Calculated properties

hexagonal CrMo$_3$N$_4$ (P-6m2), (11-20) slab, d$_{slab}$ = 5.6 Å; DFT-PBE (remark: doubtful); workfunction: 4.22 eV
tetragonal Al$_3$Ru$_2$ (I4/mmm), (001) slab, d$_{slab}$ = 7.2 Å; LDA (VWN) (remark: doubtful); electronic density of states near the Fermi level (within about 0.2 eV): 0.222 states/eV per atom
γ-Nb$_4$N$_3$, (100) slab, d$_{slab}$ = 6.5 Å; DFT-PBEsol; avg. NN distance r$_{NN}$: 2.097 Å; distance between the top and bottom atomic planes of the slab: 4.608 Å; closest atom–atom distance: 2.037 Å
orthorhombic GaSbP$_2$ (Ima2); DFT-PBEsol; a: 7.697 Å; cell parameter along the b axis: 9.599 Å; cell parameter along the c axis: 9.469 Å; ρ: 4.812 g/cm³; avg. NN distance r$_{NN}$: 2.433 Å; closest atom–atom distance: 2.379 Å
monoclinic GaIn$_3$Se$_4$ (Pm); optB88-vdW; volume per atom: 29.4 Å^3/atom
orthorhombic Zr$_3$NbO$_8$ (Pmm2), neutral missing O atom (site 2 of 6), pure-element reservoirs, 24-atom supercell; DFT-r2SCAN; E$_f$: 6.17 eV
Ge3SSeTe (Cm), (010) surface, 4.0 Å film; MACE-MPA-0 (machine-learned potential); surface energy σ: 0.20 J m-2
zinc-blende CdS (F-43m), (110) slab, d$_{slab}$ = 14.4 Å; HSE06@PBE; electron affinity (EA): 4.29 eV [lab value: CdS (P63mc): electron affinity = 4.5 eV (n-type)]
rutile VO$_2$, (001) slab, d$_{slab}$ = 6.8 Å; DFT-PBEsol; workfunction: 4.37 eV [lab value: VO2 (P21/c): work function = 4.81 eV]
orthorhombic NaH$_2$OCl (Cmcm); DFT-PBE; theoretical bandgap: 4.98 eV
rhombohedral Ag (R-3m); SCC-DFTB (tight binding); volume per atom: 19.3 Å^3/atom [lab value: Ag (Fm-3m): volume = 17.05 Å³/atom (293 K, diffraction)]
Nb2S3Te (P3m1), neutral Te-on-S antisite (site 3 of 3), 24-atom cell, from the pure elements; PBE+D3(BJ); E$_f$: 1.20 eV
orthorhombic IrWO$_4$ (Cmmm), (010) slab, d$_{slab}$ = 10.1 Å; WC; workfunction: 5.00 eV
tetragonal AuSrSi$_3$ (I4mm), In at the Au position, 1/5 substitution; DFT-PBEsol; substitution energy E$_{sub}$: 1.68 eV
orthorhombic BiGaNi$_2$ (Pmn2$_1$); DFT-PBE; a: 4.053 Å; cell parameter along the b axis: 6.236 Å; cell parameter along the c axis: 5.171 Å; ρ: 10.06 g/cm³; avg. NN distance r$_{NN}$: 2.540 Å; closest atom–atom distance: 2.460 Å
monoclinic MoWSSe$_3$ (Cm); PBE+D3(BJ); directionally averaged hole effective mass (harmonic mean): 0.893 m_0
MnP-type RhGe; DFT-r2SCAN; electronic density of states near the Fermi level (within about 0.4 eV): 0.414 states/eV per atom
L12 AuCu3 (Pm-3m), (111) surface, 4.3 Å film; DFT-PBEsol; surface energy σ: 1.36 J m-2
WC-type NbN, (11-20) slab, d$_{slab}$ = 8.8 Å; r2SCAN+rVV10; workfunction: 4.23 eV [lab value: NbN (phase not stated): work function = 3.92 eV]
cubic K2SiF6 (Fm-3m), neutral F vacancy, 36-atom cell, from the pure elements; DFT-PBEsol; E$_f$: 6.30 eV
tetragonal SnMg$_2$SiP$_4$ (I-4); PBE+D3; electron effective mass: 0.48 m_0
trigonal CrTiSe$_2$ (P-3m1), (11-20) slab, d$_{slab}$ = 3.6 Å; DFT-PBE; workfunction: 4.18 eV
Ti3Ta3Al2C4 (P3m1); DFT (LDA); electronic density of states near the Fermi level (within about 0.4 eV): 0.371 states/eV per atom
trigonal ZnCd$_2$Te$_3$ (P3m1), neutral missing Te atom (next to 4 Cd), supercell of 24 atoms; DFT-PBE; average outward movement of the atoms coordinating the defect site: -0.097 Å; largest displacement magnitude among host-lattice atoms: 1.248 Å